Computed values

Calculations on HgCN2 [P21/c] (-1.5% biaxial strain in the (001) plane) with r2SCAN+rVV10 yield a threshold energy for strong absorption (10 per micrometer) of 3.231 eV, a reflectance (589 nm) of 16.88 %, a refractive index at 589 nm of 2.394, an extinction coefficient κ (λ = 589 nm) of 0.000, a refractive index at 193 nm of 2.116 and an extinction coefficient κ (λ = 193 nm) of 1.207.
Calculations on C4H4GaI3N2 [P-1] (-0.8% biaxial strain in the (001) plane) with r2SCAN+D3(BJ) (remark: doubtful) yield a hole eff. mass (directional harmonic avg.) of 2.281 m_e.
With PET-OMat-S (machine-learned potential), we obtain for SrBaBi [I4/mmm, tetragonal] a lowest optical phonon frequency at Γ (imaginary shown as negative) of 37.85 cm-1.
Calculations on SrLa2RuO6 [R-3, rhombohedral] with DFT-PBEsol (remark: doubtful: the gap is so narrow that the bands may be inverted) yield a conduction-band effective mass of 2.47 m_e.
With DFT-r2SCAN, we obtain for Ag5Al4 [Immm, orthorhombic] a calculated band gap of 0.0 eV.
Calculations on WAu4 [I4/m, tetragonal] with r2SCAN+rVV10 (remark: doubtful: the average over energy may be far from the value at the Fermi level itself, and can even change the other way) yield a mean density of states in a window of roughly ±0.2 eV centred on E_F of 0.884 states/eV per atom.
With DFT-PBEsol, we obtain for Sc4BAs2 [I4/mmm, tetragonal] (keeping the Sc4BSb2 lattice) a calculated band gap of 0.0 eV.
Calculations on SeOI2 [P2_1/c, monoclinic] (P = 1 GPa) with rev-vdW-DF2 yield an atomic volume of 28 Å3/atom.
With DFT-HSE06, we obtain for tetragonal TiRh (-1.5% [001] uniaxial strain) (remark: doubtful: the average over energy may be far from the value at the Fermi level itself, and can even change the other way) a mean density of states in a window of roughly ±0.2 eV centred on E_F of 0.763 states/eV per atom.
Calculations on Co2C [Pbcn] with DFT-PBEsol yield a bulk modulus of 300 GPa.
With HSE12, we obtain for GaS [Pnnm, orthorhombic] (initial symmetry Pnnm) a calculated direct band gap of 3.536 eV. As measured, GaS (P63/mmc) has a smallest direct gap of 2.92 eV (modulated reflectance at room temperature).
Calculations on Ru3Cu [Pmm2, orthorhombic] with DFT-PBEsol yield an atomic volume of 13 Å3/atom.
Calculations on Li2TaO3 [C2/c, monoclinic] with SCAN+rVV10 (remark: doubtful: it includes the strain energy of another functional's geometry) yield a formation energy per atom of -2.6 eV per atom.
With DFT-r2SCAN, we obtain for Y2C3N6 [C2/m, monoclinic] (-1% [010] uniaxial strain) an atomic volume of 13 Å3/atom.
With vdW-DF-C09, we obtain for ordered Cd0.2Zn0.8O [I4/mmm, tetragonal] (remark: doubtful: it includes the strain energy of another functional's geometry) a formation energy per atom of -1.6 eV per atom.
With LAK, we obtain for GeSe2 [I-42d, tetragonal] (+1.6% isotropic strain within the (001) plane) a conduction-band effective mass of 0.75 m_e.
Calculations on Fe2CoPd [Cmmm] (+1.5% biaxial strain in the (001) plane) with DFT-r2SCAN yield a mean density of states in a window of roughly ±0.2 eV centred on E_F of 0.530 states/eV per atom, a spin polarization near the Fermi level of -51.58 % and a maximum spin magnetic moment on a single atom of 3.071 μB.
Calculations on LaAsO3 [R3m, rhombohedral] with r2SCAN+D3(BJ) (remark: doubtful: it relaxed to a cell whose proportions differ from the given one's by over 8%) yield a conduction-band effective mass of 1.03 m_e.
With SevenNet-0 (machine-learned potential), we obtain for Mn3Ni2IrSi6 [C2/m] (remark: without LO-TO splitting) a maximum zone-center phonon frequency (no LO-TO splitting) of 314 cm-1.
Calculations on VNb7 [P4/mmm] with DFT-HSE06 yield a calculated band gap of 0.0 eV.
Calculations on ordered Mg0.25Hg0.5Zn0.25Se [C2, monoclinic] with MACE-MPA-0 (machine-learned potential) yield an atomic volume of 28 Å3/atom.
Calculations on Ba6CdAu [I4/mmm] with PET-MAD-S 1.6 (machine-learned potential) yield a formation energy per atom of -0.3 eV per atom.
With DFT (LDA), we obtain for MnPt2Se6 [C2/m, monoclinic] (without spin polarization) (remark: doubtful: it includes the strain energy of another functional's geometry) an energy difference ΔE with respect to the ferromagnetically initialised state of 731.9 meV per Mn atom.
With rSCAN, we obtain for Nb2CN [P-3m1, trigonal] a mean density of states in a window of roughly ±0.4 eV centred on E_F of 0.377 states/eV per atom.
Calculations on Sc2FeTl4Sn2 [I4/mmm, tetragonal] with DFT-r2SCAN yield a mean density of states in a window of roughly ±0.2 eV centred on E_F of 0.461 states/eV per atom and a maximum spin magnetic moment on a single atom of 2.700 μB.
Calculations on K2ScH5 [P4/mmm, tetragonal] with DFT (LDA) yield a bulk modulus of 18 GPa.
With MACE-MPA-0 (machine-learned potential), we obtain for CuSbS [Pmn2_1, orthorhombic] an atomic volume of 20 Å3/atom.
With GAM, we obtain for Ca2Hf2S3O3 [Fmm2, orthorhombic] (remark: doubtful: it includes the strain energy of another functional's geometry) a formation energy per atom of -2.1 eV per atom.
Calculations on C22H19NOSe [P1, triclinic] (P = 1 GPa) with rVV10 yield an atomic volume of 9 Å3/atom. Measurements on C22H19NOSe (P1) at ambient pressure find a volume of 10.32 Å³/atom (100 K, diffraction).
With SCAN+rVV10, we obtain for CrIrTe [Cmcm, orthorhombic] (P = 6 GPa) a reflectance (589 nm) of 54.77 %, a refractive index at 589 nm of 5.199, an extinction coefficient κ (λ = 589 nm) of 2.748, a refractive index at 193 nm of 1.499 and an extinction coefficient κ (λ = 193 nm) of 2.039.
Calculations on Rb2NaMnH6 [P-3m1] with DFT-r2SCAN yield a calculated band gap of 0.5 eV.
Calculations on ordered In0.25Al0.75P [Amm2, orthorhombic] with GLLB-SC yield a hole eff. mass (directional harmonic avg.) of 0.355 m_e.